Simulation summary

IrCo2Ni (Pmmm), +1.2% shear deformation between [010] and [001] / PBE (remark: not the ground state) / net moment 1.02 μB per atom
fluorite-type cobalt disilicide, at a pressure of 15 GPa / PET-OMat-S (machine-learned potential) / lowest optical phonon at the zone centre (negative if imaginary) 362.4 cm⁻¹
Fe3Sn (P6_3/mmc), ferromagnetic configuration / r2SCAN / density of states within about 0.2 eV of the Fermi level 0.545 states/eV per atom / spin polarisation near the Fermi level -28.58 % / largest spin moment on one atom 2.604 μB [expt.: Fe3Sn (D0_19, P63/mmc): ordered moment = 2.27 μB (for Fe, 77 K)]
SnTiSi2O8 (Cmmm) / MACE-MPA-0 (machine-learned potential) (remark: without LO-TO splitting) / top optical phonon 850 cm⁻¹
Al2PAs (R3m), biaxially strained by +3.6% in the (0001) plane / PBE0 / computed band gap 2.66 eV
Sr5V3Ni2O15 (P-3m1) / PBE+U / largest spin moment on one atom 1.680 μB
TaW3N4 (Amm2) / PBE / longest distance from N to its first shell of neighbours 2.233 Å
Al3PAs2 (P3m1) / revPBE+D3(BJ) / hole mass (harmonic mean over directions) 0.291 m_e / shear modulus (Hill average) 45.11 GPa / Young's modulus (Hill average) 114.3 GPa / elastic constant C11 151.4 GPa / elastic constant C12 51.98 GPa
cubic tungsten trioxide / PBE (remark: without LO-TO splitting) / top optical phonon 557 cm⁻¹
alpha-cristobalite silica / LDA (remark: doubtful: it includes the strain energy of another functional's geometry) / energy of formation -3.14 eV per atom [expt.: formation enthalpy = -908.3 kJ/mol (298 K)]
BaPdZnAs2 (C2/m), ε_biax = +2.4% in the (001) plane, all other strains zero / PET-OMAD-S (machine-learned potential) / energy relative to the unstrained cell 10.11 meV/atom / mean in-plane stress, positive in tension 2.949 GPa
La6ZnSiC2 (P4/mmm) / PBEsol / energy of formation -0.15 eV per atom
Ga4Se3S (P3m1), biaxially strained by -1.2% in the (0001) plane / SevenNet-l3i5+D3(BJ) (machine-learned potential) / energy relative to the unstrained cell 2.640 meV/atom / mean in-plane stress, positive in tension -1.518 GPa
GeInSbSe4 (I-4m2), on the lattice of GeBiSbSe4 / PBEsol / mean distance to the nearest neighbour 2.812 Å / mean distance from the In site to its 6 nearest neighbours 2.838 Å
HgZn3S4 (P-4m2), biaxially strained by -1.2% in the (001) plane / Stillinger-Weber (force field) (remark: without LO-TO splitting) / top optical phonon 464 cm⁻¹
WMo (R-3m) / RPBE / density of states within about 0.2 eV of the Fermi level 0.799 states/eV per atom / energy relative to the P4/mmm structure 401.8 meV/atom